Calculated properties

Formula  Symmetry  Method  Remark  Result  observed
hexagonal Zr2InN(0001)/rhombohedral Ba2NF(10-14) stack  -  r2SCAN+rVV10  this method failed a lab check: work of separation  work per unit area to separate the interface into two free surfaces 1.85 J/m2  -
CaCrO4  I41/amd  r2SCAN+rVV10  -  average volume per atom 13 Å³ per atom  volume = 13.89 Å³/atom (diffraction)
tetragonal ZrO2(100)/rhombohedral B6O(01-12) stack  -  r2SCAN+rVV10  -  work per unit area to separate the interface into two free surfaces 2.84 J/m2; shortest film–substrate distance 1.44 Å; potential step due to the interface dipole -2.17 eV  -
hafnium tin oxide Hf3SnO8  P-1, #2  HSE06  -  theoretical minimum direct band gap 5.05 eV; theoretical band gap including spin-orbit coupling 5.05 eV  -
Cu(001)/Ta2O5(110) (B-type pentoxide type)  -  r2SCAN+rVV10  -  interlayer distance at the interface 2.05 Å  -
tetragonal Mo3B2(100)/hexagonal YCuO2(11-22) stack  -  r2SCAN+rVV10  this method failed a lab check: work of separation  work per unit area to separate the interface into two free surfaces 2.63 J/m2  -
MoSeS/WSSe heterobilayer  -  r2SCAN+rVV10 with HSE06 band edges  -  Ec(MoSeS) - Ec(WSSe) -1.00 eV  -
cubic Au(111) on orthorhombic Ta3N5(001)  -  r2SCAN+rVV10 with HSE06 band edges  this method failed a lab check: a barrier's change between two metals on one substrate  Schottky barrier Φn 1.06 eV; Schottky barrier Φp 1.17 eV  -
Pm-3m MgAg(110) on P4/mcc NbTe4(100)  -  r2SCAN+rVV10  -  work per unit area to separate the interface into two free surfaces 0.979 J/m2; shortest film–substrate distance 2.69 Å; contact potential across the interface -0.727 eV  -
Pm-3m BaNbO3(100) on Pm-3m BaMoO3(100), fit 3  -  r2SCAN+rVV10  -  work per unit area to separate the interface into two free surfaces 2.15 J/m2; shortest film–substrate distance 2.09 Å; contact potential across the interface -0.935 eV  -
cubic ScPtSb(110)/tetragonal Zr3GeO8(101) stack  -  r2SCAN+rVV10  -  work per unit area to separate the interface into two free surfaces 1.75 J/m2; shortest film–substrate distance 1.93 Å; potential step due to the interface dipole 0.676 eV  -
cubic GeTe(110)/orthorhombic PrScO3(001)  -  r2SCAN+rVV10 with HSE06 band edges  4f levels left out  Ev(GeTe) - Ev(PrScO3) 3.43 eV; Ec(GeTe) - Ec(PrScO3) -2.35 eV  -